A (010)-oriented surface of monoclinic Bi3SbSeTe5 (Cm, monoclinic) (4.3 Å thick film) was studied in LAK, where its calculated minimum direct energy gap equals 1.326 eV.

Within TPSS, orthorhombic Al2Ga5Sb7 (Imm2, orthorhombic) is found to have a calculated maximum gap around the Fermi energy of 0.485 eV and a calculated E_gap (HOMO-LUMO) of 0.485 eV.

Within PBEsol+D3(BJ), AlGa7N8 (F-43m) (remark: doubtful: it includes the strain energy of another functional's geometry) is found to have a heat of formation of -0.70 eV per atom.

Within PBE+D3, In2Al3As2P3 (Cm) (remark: doubtful: it includes the strain energy of another functional's geometry) is found to have an In2Al3P5–In2Al3As5 mixing energy (Imm2 endmembers as reference) of 3.072 meV per atom.

The (11-20) surface of ZnSiSb2 (R3m) (10.7 Å film) was studied in PET-OMat-S (machine-learned potential), where its surface energy equals 0.39 J m⁻².

A two-dimensional crystal of monoclinic Ge2AsP (Cm, monoclinic) (thickness 1 layer) was studied in LDA (remark: doubtful), where its electron affinity χ equals 4.08 eV.

A (111)-oriented surface of cubic Pd (Fm-3m, cubic) (11.4 Å thick film) was studied in rSCAN, where its E_vac − EF equals 5.30 eV. In the lab, the (111) surface of Pd (Fm-3m) shows a work function of 5.55 eV ((111) face).

Within PBE, the point defect V_N (q = 0) (next to 1 Ge and 2 Si) in hexagonal Ge3Si3N8 (P-6, hexagonal) (simulation box of 28 atoms) is found to have a calculated maximum gap around the Fermi energy of 0.691 eV and a calculated E_gap (HOMO-LUMO) of 0.000 eV.

Within HSE06@PBE, a (11-20)-oriented surface of trigonal SnCs2F6 (P-3m1, trigonal) (6.3 Å thick film) is found to have an electron affinity χ of 1.83 eV.

GaAlS3 (Cm) was studied in PBE (remark: doubtful: it includes the strain energy of another functional's geometry), where its heat of formation equals -0.82 eV per atom.

Within PBEsol, a (001)-oriented surface of tetragonal Ti4ZrN5 (I4/m, tetragonal) (6.5 Å thick film) is found to have an avg. NN distance rNN of 2.050 angstrom, a slab thickness between the outermost nuclei of 4.509 angstrom and a minimum distance between any two atoms of 1.990 angstrom.

tetragonal NbTa5Sb2 (P-4m2, tetragonal) was studied in MACE-MPA-0 (machine-learned potential), where its V/N equals 18.6 A^3/atom.

The point defect Al_i (q = 0) in monoclinic Al4InP3As2 (Cm, monoclinic) (supercell size: 30 atoms, reference: pure elements) was studied in PBE, where its defect formation energy equals 2.90 eV.

Within PBE0@PBE, the (110) surface of CsCl-type CsI (Pm-3m) (12.7 Å film) is found to have a VBM depth below vacuum of 6.03 eV. When CsI (Pm-3m) is measured, the ionisation energy is 6.4 eV (photoemission threshold).

Within PBEsol, tetragonal KNaHCl (I-4m2, tetragonal) is found to have a density ρ of 1.772 g/cm3, an avg. NN distance rNN of 2.649 angstrom, a lattice parameter a of 5.773 angstrom, a lattice parameter c of 11.08 angstrom, an average bond length from Cl to its 6 closest atoms of 2.920 angstrom and an average bond length from H to its 6 closest atoms of 2.785 angstrom.

Within r²SCAN+D3(BJ), a sheet of SnSSe (Pm) (2 layers) is found to have an orientationally averaged effective hole mass (harmonic average) of 0.357 m₀.